{"compound": "CaSn(PO4)2", "space_group": "C2/m", "method": "r2SCAN+U ΔSCF, scaled to measurement", "predicted lowest Ce³⁺ 4f → 5d excitation energy [eV]": 3.97}
{"compound": "KGd(CO3)2", "space_group": "Pmc2_1, no. 26", "method": "PBEsol ΔSCF, scaled to measurement", "predicted lowest Ce³⁺ 4f → 5d excitation energy [eV]": 3.59}
{"compound": "N-melilite (Y2Si3O3N4)", "method": "r2SCAN+U ΔSCF, scaled to measurement", "predicted lowest Ce³⁺ 4f → 5d excitation energy [eV]": 2.84}
{"compound": "Li3SrCaPN4", "space_group": "P2_1, no. 4", "method": "r2SCAN+U ΔSCF, scaled to measurement", "predicted lowest Ce³⁺ 4f → 5d excitation energy [eV]": 1.77}
{"compound": "BaY2SiO3N2", "space_group": "Fmmm, no. 69", "method": "PBEsol ΔSCF, scaled to measurement", "predicted lowest Ce³⁺ 4f → 5d excitation energy [eV]": 2.22}
{"compound": "Rb2GdYO4", "space_group": "P2/m, no. 10", "method": "r2SCAN+U ΔSCF, scaled to measurement", "predicted lowest Ce³⁺ 4f → 5d excitation energy [eV]": 2.27}
{"compound": "YAlBr6", "space_group": "C2/c, no. 15", "method": "r2SCAN+U ΔSCF, scaled to measurement", "predicted lowest Ce³⁺ 4f → 5d excitation energy [eV]": 3.47}
{"compound": "BaInI3", "space_group": "Pnma, no. 62", "method": "r2SCAN+U ΔSCF, scaled to measurement", "predicted lowest Ce³⁺ 4f → 5d excitation energy [eV]": 2.92}
{"compound": "β-calcium orthosilicate", "space_group": "P2_1/c, no. 14", "system": "site: Ca1", "method": "r2SCAN+U ΔSCF, scaled to measurement", "predicted lowest Ce³⁺ 4f → 5d excitation energy [eV]": 3.87}
{"compound": "Ca3Al2Hf2SiO12", "space_group": "I4_1/acd, no. 142", "method": "r2SCAN+U ΔSCF, scaled to measurement", "predicted lowest Ce³⁺ 4f → 5d excitation energy [eV]": 2.93}
{"compound": "Y2ThSiON4", "space_group": "I4/mcm, no. 140", "method": "r2SCAN+U ΔSCF, scaled to measurement", "predicted lowest Ce³⁺ 4f → 5d excitation energy [eV]": 1.66}
{"compound": "monoclinic Y4Al2O9", "method": "r2SCAN+U ΔSCF, scaled to measurement", "predicted lowest Ce³⁺ 4f → 5d excitation energy [eV]": 3.15}